Experimentally, Na2MoO4 (Fd-3m) has a = 9.109 Å (298 K, time-of-flight neutron powder diffraction). MS2 gives spinel sodium molybdate a unit-cell edge length a of 9.063 angstrom. optB86b-vdW predicts that MnNa2Ge2Se6 [I4/mcm, tetragonal] (remark: in its own antiferromagnetic order) has a magnetic moment of 0.00 Bohr magnetons per atom. As measured, NaNiO2 (C2/m) has an ordered moment of 1 μB (monoclinic Jahn-Teller distorted layered structure, powder, for Ni, neutron diffraction). LAK predicts that O'3-sodium nickel oxide has a spin moment at the Ni site of 0.88 μB. revPBE gives iridium trisilicide [P63mc, hexagonal] a ΔEf of 0.09 eV per atom. In experiments on Cu3NbS4 (P-43m), the volume is 20.80 Å³/atom (294 K, diffraction). OFR2 gives sulvanite copper niobium sulfide [P-43m, cubic] a mean atomic volume of 20.1 Å³/atom. Experiment gives PbAg7P3S12 (P21/c) a volume of 21.37 Å³/atom (293 K, diffraction). OFR2 gives PbAg7P3S12 [P21/c, monoclinic] a mean atomic volume of 21.2 Å³/atom. LAK predicts that gurimite (barium orthovanadate) has a ΔEf of -3.18 eV per atom. BLYP gives CsCl-type CdTm [Pm-3m, cubic] an elastic modulus C33 of 70.4 GPa, an elastic modulus C44 of 35.7 GPa and an elastic modulus C66 of 35.7 GPa.